DFT results

When orthorhombic TiZn5 (Cmmm) (in the HfZn5 lattice) is calculated with DFT-LDA, the density of states within about 0.2 eV of the Fermi level is 0.486 states/eV per atom.
We ran HSE06 hybrid DFT on Hf3RuN4 (Cmmm) (on the lattice of Hf3TiN4) and found that its density of states within about 0.2 eV of the Fermi level is 0.339 states/eV per atom.
When monoclinic Ga3GeCN3 (Pm) (at 1.5 GPa) is calculated with r²SCAN+D3(BJ)-ATM, the volume is 11 Å³/atom.
When AlB2-type chromium diboride ((11-20) in-plane biaxial strain of +1.5%) is calculated with MACE-MPA-0 (machine-learned potential), the volume is 8 Å³/atom. In the lab, unstrained CrB2 (P6/mmm) shows a volume of 7.82 Å³/atom (diffraction).
When Sn3H12GaN (R3m) is calculated with vdW-DF2 (remark: without LO-TO splitting), the highest zone-center phonon is 1891 cm-1.
When rhombohedral InB4N2As3 (R3m) is calculated with r2SCAN meta-GGA, the volume is 13 Å³/atom.
We ran HISS on Rb2TeO3 (P321) (-1.5% biaxial strain in the (0001) plane) and found that its lowest optical phonon at the zone centre (negative if imaginary) is 59.14 cm⁻¹.
We ran r²SCAN+D3(BJ)-ATM on rhombohedral NaSc2BiO6 (R3) and found that its static dielectric constant is 14.
When trigonal LaAu2AgZn2 (P-3m1) is calculated with HSEsol, the computed band gap is 0.0 eV.
When tetragonal Ba2IrO4 (I4/mmm) (-1% uniaxial strain parallel to [110]) is calculated with DFT (PBEsol), the density of states within about 0.2 eV of the Fermi level is 0.506 states/eV per atom, the energy relative to the unstrained cell is 0.781 meV/atom and the uniaxial stress, positive in tension is -1.726 GPa.
When hexagonal zirconium nickel tin (P6_3mc) is calculated with LAK, the density of states within about 0.2 eV of the Fermi level is 0.223 states/eV per atom.
When tetragonal Ga2NAs (P-4m2) (+3% [110]/[001] shear strain) is calculated with r2SCAN meta-GGA (remark: without LO-TO splitting), the highest zone-center phonon is 522 cm-1.
When Hf3CuZn2 (P4/mmm) is calculated with r²SCAN+rVV10, the density of states within about 0.2 eV of the Fermi level is 0.826 states/eV per atom.
We ran DFT-LDA on cubic AuPdSb (F-43m) and found that its density of states within about 0.2 eV of the Fermi level is 0.441 states/eV per atom and its mean Fermi velocity is 8.385 10⁵ m/s.
We ran DFT (PBEsol) on SrBiAs (Cmcm) and found that its volume is 29 Å³/atom.
We ran r2SCAN meta-GGA on monoclinic MoRh (P2_1/m) and found that its formation energy is -0.2 eV/atom.